Al<sub>8</sub>Te<sub>2</sub>Se<sub>3</sub>S<sub>3</sub> in P3m1 was studied in MACE-MPA-0+D3(BJ) (machine-learned potential) (remark: without LO-TO splitting), where its highest phonon wavenumber at q = 0 (without LO–TO splitting) equals 411 cm^-1.
B2NP in P3m1 was studied in PET-OMAD-S (machine-learned potential) (remark: without LO-TO splitting), where its highest phonon wavenumber at q = 0 (without LO–TO splitting) equals 964 cm^-1.
Within PBEsol+D3(BJ), SiO<sub>2</sub> in P6<sub>2</sub>22 is found to have a V/N of 14 Å³/atom. As measured, it has a volume of 13.23 Å³/atom (diffraction).
Within SevenNet-0 (machine-learned potential), MgCd3S2Se2 in Amm2 (remark: without LO-TO splitting) is found to have a highest phonon wavenumber at q = 0 (without LO–TO splitting) of 287 cm^-1.
AgO<sub>4</sub>I in I-42m (-1% biaxial strain in the (001) plane) was studied in vdW-DF-C09 (remark: without LO-TO splitting), where its highest phonon wavenumber at q = 0 (without LO–TO splitting) equals 664 cm^-1.
D022-TiGa<sub>3</sub> (-2% uniaxial strain along [110]) was studied in DFT-PBE, where its V/N equals 16 Å³/atom. In experiments on unstrained TiGa3 (I4/mmm), the volume is 15.75 Å³/atom (diffraction).
SnGeSi2O8 in P1 (+1.5% uniaxial strain along [001], other dimensions held) was studied in DFT-PBEsol, where its electron effective mass m* equals 1.03 m_0.
Fe2Co3Ni3 in Pmmm was studied in PET-OMat-S (machine-learned potential), where its formation enthalpy equals 0.0 eV per atom.